We ran SevenNet-0 (machine-learned potential) on Ba3Ga2O6 (I4/mmm) (remark: without LO-TO splitting) and found that its top zone-centre optical mode is 552 cm-1.

We ran PBEsol on WIr4Al5 (P4/mmm) (remark: without LO-TO splitting) and found that its top zone-centre optical mode is 445 cm-1.

We ran r2SCAN on NaCuS (P63/mmc) (remark: without LO-TO splitting) and found that its top zone-centre optical mode is 271 cm-1.

When ordered ZnSe0.25S0.5Te0.25 (Cm) (ε_[100] = +1.2%, uniaxial) is calculated with Stillinger-Weber (force field) (remark: without LO-TO splitting), the top zone-centre optical mode is 430 cm-1.

We ran PET-OMat-S (machine-learned potential) on AlHfBi (P4/nmm) (in the unit cell of MgHfBi) (remark: without LO-TO splitting) and found that its top zone-centre optical mode is 210 cm-1.

We ran PBEsol on LiGdPtGe2 (I-4m2) (remark: without LO-TO splitting) and found that its top zone-centre optical mode is 416 cm-1.

We ran LDA on B2 iron monosilicide (ε_biax = +2% in the (001) plane) (remark: without LO-TO splitting) and found that its top zone-centre optical mode is 309 cm-1. When unstrained FeSi (cubic B20, P213) is measured, the highest zone-centre phonon is 454 cm⁻¹ (single crystal, 4 K, far-infrared reflectivity).

We ran BLYP+D3(BJ) on Rb2PI5 (I4mm) (remark: without LO-TO splitting) and found that its top zone-centre optical mode is 310 cm-1.

When SnGe3Si6 (I-4m2) is calculated with PBEsol (remark: without LO-TO splitting), the top zone-centre optical mode is 466 cm-1.

We ran vdW-DF3-opt1 on L12 ZrAl3 (Pm-3m) (remark: without LO-TO splitting) and found that its top zone-centre optical mode is 323 cm-1.

We ran PET-MAD-S 1.6 (machine-learned potential) on Ti2WC2Si (P-6m2) (remark: without LO-TO splitting) and found that its top zone-centre optical mode is 649 cm-1.

When Ti3S2Se3Te (P3m1) is calculated with rVV10 (remark: without LO-TO splitting), the top zone-centre optical mode is 332 cm-1.

We ran LDA on B2 nickel monoaluminide (Pm-3m) (ε_[110] = +1%, uniaxial) (remark: without LO-TO splitting) and found that its top zone-centre optical mode is 313 cm-1.

When KLa2NbO6 (C2/m) (+2% (001) biaxial strain, out-of-plane dimension fixed) is calculated with HSE06 (remark: without LO-TO splitting), the top zone-centre optical mode is 799 cm-1.

When strontium zinc oxide (R-3m) (ε_biax = -2% in the (10-10) plane) is calculated with PBEsol (remark: without LO-TO splitting), the top zone-centre optical mode is 781 cm-1.

We ran PET-MAD-S 1.6 (machine-learned potential) on SrCaAu2P2 (P-3m1) (remark: without LO-TO splitting) and found that its top zone-centre optical mode is 217 cm-1.

When RuAu3 (Pm-3m) (in the unit cell of RuPt3) is calculated with BEEF-vdW (remark: without LO-TO splitting), the top zone-centre optical mode is 210 cm-1.

We ran PET-MAD-S 1.6 (machine-learned potential) on ZrVPb (I4/mmm) (remark: without LO-TO splitting) and found that its top zone-centre optical mode is 251 cm-1.

When Ba3OS2 (P-3m1) is calculated with LDA (remark: without LO-TO splitting), the top zone-centre optical mode is 301 cm-1.

We ran PET-MAD-S 1.6 (machine-learned potential) on TiSnO4 (I41/amd) (in the unit cell of HfSnO4) (remark: without LO-TO splitting) and found that its top zone-centre optical mode is 819 cm-1.

We ran PBEsol on MgSc2Pd3 (P4/mmm) (at 5 GPa) (remark: without LO-TO splitting) and found that its top zone-centre optical mode is 307 cm-1.

When K3Cu3P2 (R-3m) is calculated with r2SCAN+D4 (remark: without LO-TO splitting), the top zone-centre optical mode is 375 cm-1.

When Ag2HgGeS4 (I-42m) (ε_biax = -3% in the (001) plane) is calculated with r2SCAN (remark: without LO-TO splitting), the top zone-centre optical mode is 387 cm-1.

We ran PBEsol on ordered CdS0.2Se0.6Te0.2 (I4mm) (remark: without LO-TO splitting) and found that its top zone-centre optical mode is 232 cm-1.